crystal	space group	system	functional	volume per atom [Å³/atom]	lab value
anatase O2Ti	#141	-	DFT (LDA)	11.0	volume = 12.01 Å³/atom (diffraction)
cubic CoFe2Ni	#225	P = 6 GPa	DFT (LDA)	10.3	-
FeGa3	P42/mnm	+2.4% biaxial strain in the (001) plane	DFT-PBEsol	15.9	unstrained FeGa3 (P42/mnm): volume = 16.12 Å³/atom (diffraction)
AlB4N5	R3m	-	SevenNet-0 (machine-learned potential)	6.8	-